DFT results

AM05 predicts that w-BN has a volume of 6 Å³ per atom. In the lab, BN (F-43m) shows a volume of 5.91 Å³/atom (diffraction).